Calculated properties

We ran HSE06 hybrid DFT on ZnSiO3 ilmenite and found that its calculated Eg (direct) is 6.153 eV.
When In2Ga2AsP2Sb (P2) (+1% biaxial strain in the (100) plane) is calculated with HSE06 hybrid DFT, the calculated Eg (direct) is 0.517 eV.
We ran evGW0@r²SCAN on Li2YInSeS3 (Pm) and found that its calculated Eg (direct) is 2.456 eV.
When SrMgZnN2 (I4mm) is calculated with r2SCAN meta-GGA, the calculated Eg (direct) is 0.532 eV.
When Cs2PtF4Cl2 (I4/mmm) (+2% uniaxial strain along [001], other dimensions held) is calculated with r²SCAN+SOC, the calculated Eg (direct) is 2.182 eV.
We ran GGA-PBEsol on ordered NaCaP0.5As0.5 (P4mm) and found that its calculated Eg (direct) is 1.356 eV.
We ran DD-PBE0 on RbCdYBr5Cl (P1) (+2% [001] uniaxial strain, lateral dimensions fixed) and found that its calculated Eg (direct) is 6.201 eV.
We ran DD-RSH-CAM on AgI (Cmme) and found that its calculated Eg (direct) is 4.045 eV. When AgI (P63mc) is measured, the band gap is 2.8 eV.
When Mg4SnTe5 (Immm) is calculated with r2SCAN meta-GGA, the calculated Eg (direct) is 1.207 eV.
When MgBeZn2O4 (I-42m) is calculated with QSGW, the calculated Eg (direct) is 5.718 eV.
We ran DFT-LDA on ordered Sc0.5In0.25Al0.25N (Cmmm) (ε_biax = -3% in the (100) plane, all other strains zero) and found that its calculated Eg (direct) is 0.656 eV.
We ran r2SCAN meta-GGA on Mg3Cd3SeTe5 (P3m1) and found that its calculated Eg (direct) is 1.768 eV.
When SnHfO3 (P2_1/m) (at the lattice parameters of PbHfO3) is calculated with r2SCAN meta-GGA, the calculated Eg (direct) is 2.619 eV.
We ran HSE06 hybrid DFT on La2Pd2O5 (P4_2/m) and found that its calculated Eg (direct) is 2.965 eV.
We ran r2SCAN meta-GGA on ordered CdS0.5Se0.5 (P-4m2) and found that its calculated Eg (direct) is 1.223 eV.
We ran SCAN+rVV10 on SiSeH2 (Cm) (at the lattice parameters of SiSH2) and found that its calculated Eg (direct) is 2.520 eV.